First-principles data

With LAK, we obtain for CaPdAl6 (P4/mmm, #123) a volume of 19 Å³/atom.

Calculations on Ba2TaNbO6 (Fm-3m, #225) with LDA yield a volume of 13 Å³/atom.

Calculations on Ca2Ga4Se5S3 (P1, #1) with r2SCAN yield a volume of 24 Å³/atom.

With PBEsol, we obtain for CsRb2MgBr5 (Immm, #71) a volume of 36 Å³/atom.

Calculations on CaSn2Sb (P4/mmm, #123) with SOGGA yield a volume of 26 Å³/atom.

Calculations on CaScTaCu2 (I-4m2) with HSE06 (remark: doubtful: it relaxed to a cell whose proportions differ from the given one's by over 8%) yield a volume of 21 Å³/atom.

Calculations on LaGaTeSe (Pmc21) with HISS yield a volume of 27 Å³/atom.

With HSEsol, we obtain for GaAlBP3 (Imm2, #44) a volume of 17 Å³/atom.

Calculations on hexagonal MoP with SCAN+rVV10 yield a volume of 14 Å³/atom. Experimentally, it has a volume of 14.35 Å³/atom (diffraction).

Calculations on GaB4P4Sb (Imm2, #44) with HISS yield a volume of 14 Å³/atom.

With HSE06, we obtain for Pb7Si (R3m, #160) a volume of 39 Å³/atom.

Calculations on Ta5Cr (P4/mmm, #123) with r2SCAN yield a volume of 17 Å³/atom.

With PET-OMat-S (machine-learned potential), we obtain for Ni2AuGa (P4/mmm, #123) (biaxially strained by +1.2% in the (001) plane) a volume of 13 Å³/atom.

With r²SCAN+SOC, we obtain for Rb3TlCl4 (I4/mmm, #139) (biaxially strained by -3% in the (100) plane) a volume of 33 Å³/atom.

With r²SCAN+D3(BJ), we obtain for PSF3 (Pmn21, #31) (external pressure of 1.5 GPa) a volume of 16 Å³/atom.

With HSE06, we obtain for Ti2Mo (I4/mmm, #139) a volume of 16 Å³/atom.

With HSE06+D3(BJ), we obtain for Ga2SeS (R3m, #160) (+1% uniaxial deformation along [1-100]) a volume of 22 Å³/atom.

With Tersoff (force field), we obtain for 33R-SiC (R3m) (+0.5% biaxial strain in the (11-20) plane) a volume of 10 Å³/atom. When unstrained SiC (P3m1) is measured, the volume is 10.33 Å³/atom (diffraction).

Calculations on SrCaAl2Si2O8F2 (C2, #5) with PBEsol yield a volume of 11 Å³/atom.

Calculations on kesterite-type Cu2ZnGeTe4 with TPSSh yield a volume of 27 Å³/atom.

With MS-B86bl, we obtain for Ti3Ga (Pm-3n, #223) a volume of 16 Å³/atom. When Ti3Ga (P63/mmc) is measured, the volume is 16.54 Å³/atom (diffraction).

With PBEsol, we obtain for Ti3MoCo2 (Fmm2) a volume of 14 Å³/atom.

Calculations on SnSi2Ge3 (I-4m2, #119) (-2% uniaxial deformation along [001]) with r2SCAN yield a volume of 23 Å³/atom.

Calculations on La4N2S3 (C2/c, #15) (-1.5% uniaxial deformation along [010]) with PBEsol yield a volume of 23 Å³/atom.

Calculations on MgVBr4 (P2/m, #10) with PET-OMat-S+D3(BJ) (machine-learned potential) yield a volume of 25 Å³/atom.

With PBEsol, we obtain for Nb2VMn3 (P4/mmm) (+1% biaxial strain in the (110) plane) a volume of 13 Å³/atom.

Calculations on rock-salt BaSe (Fm-3m) with PBEsol+D3(BJ) yield a volume of 34 Å³/atom. Measurements on it find a volume of 35.94 Å³/atom (diffraction).

With SCAN+rVV10, we obtain for ZnHgTi2O6 (R3, #146) (-1.2% uniaxial deformation along [0001]) a volume of 11 Å³/atom.

Calculations on NbNiSn (F-43m, #216) with PBEsol yield a volume of 17 Å³/atom.

With r²SCAN+D3(BJ), we obtain for ScTlTe3 (Cmc21, #36) a volume of 33 Å³/atom.

Calculations on hcp Cd with r2SCAN yield a volume of 22 Å³/atom. When it is measured, the volume is 21.59 Å³/atom (diffraction).

With PET-MAD-S 1.6 (machine-learned potential), we obtain for Mg2HfZn3 (P4/mmm, #123) a volume of 17 Å³/atom.